| Compound | Space group | Functional | Remark | Highest Γ-point phonon frequency [cm-1] | observed |
|---|---|---|---|---|---|
| akimotoite (MgSiO3) | R-3 | PBEsol | without LO-TO splitting | 776 | highest zone-centre phonon = 802 cm⁻¹ (powder, 293 K, Raman spectroscopy) |